Calculated properties

trigonal Ge$_{2}$BiScS$_{5}$ (P3m1, trigonal)
functional: rev-vdW-DF2
cell volume per atom: 21.9 Å3/atom

triclinic Sn$_{3}$SeO$_{6}$ (P$\bar{1}$, triclinic), +0.8% biaxial strain in the (001) plane
functional: rev-vdW-DF2
lattice parameter a: 5.661 angstrom
b: 7.292 angstrom
c: 8.180 angstrom
ρ: 5.331 g/cm³
mean nearest-neighbour distance: 1.939 angstrom
shortest Sn–X distance (X in the first shell): 2.166 angstrom

Hg2SSe (P3m1)
functional: PET-OMat-S (machine-learned potential)
shear modulus (VRH average): 14.64 GPa
Hill-averaged Young's modulus: 39.60 GPa
elastic stiffness constant C$_{11}$: 64.23 GPa
elastic stiffness constant C$_{12}$: 37.28 GPa
elastic stiffness constant C$_{13}$: 30.57 GPa
elastic stiffness constant C$_{33}$: 77.11 GPa

orthorhombic ordered In$_{0.75}$Al$_{0.25}$P (Amm2, orthorhombic), -1% uniaxial strain along [010]
functional: HSE06@PBE
calculated lowest direct bandgap: 1.681 eV
observed: In0.75Al0.25P (alloy, P63mc): band gap 2.05 eV (nanostructure, 300 K, cathodoluminescence)

rhombohedral Al$_{2}$GaIn$_{2}$Sb$_{5}$ (R3m, rhombohedral)
functional: PBE+D3
remark: doubtful
Debye temperature Θ$_{D}$ from the average sound velocity: 226.7 K

GeBi$_{2}$Se$_{2}$Te$_{2}$, free-standing 2D crystal
functional: HSE06
remark: doubtful: the step to a band edge, which was taken from another method's bands, may not hold here
electron affinity: 4.82 eV

tetragonal NaCsHI (P4mm, tetragonal)
functional: SevenNet-l3i5+D3(BJ) (machine-learned potential)
cell volume per atom: 35.6 Å3/atom

hexagonal AlBNP (P$\bar{6}$m2, hexagonal)
functional: PBEsol+D3
calculated lowest direct bandgap: 0.714 eV

hexagonal AlNbTiC (P$\bar{6}$m2, hexagonal), +3% uniaxial strain along [0001], other dimensions held
functional: PET-MAD-S 1.6 (machine-learned potential)
lowest zone-center optical phonon frequency (negative if imaginary): 84.85 cm-1

YTaO4 (Cmmm)
functional: LDA
calculated lowest direct bandgap: 2.631 eV
observed: YTaO4 (C2/c): optical gap 5.0 eV (single crystal, absorption edge from Tauc plots of polarized transmittance)

orthorhombic NiPdGeSi (Pmm2, orthorhombic), at 1.5 GPa
functional: PET-OMat-S (machine-learned potential)
cell volume per atom: 13.7 Å3/atom

Ru9Rh (P-6m2), -3% biaxial strain in the (0001) plane
functional: GGA-PBEsol
cell volume per atom: 12.8 Å3/atom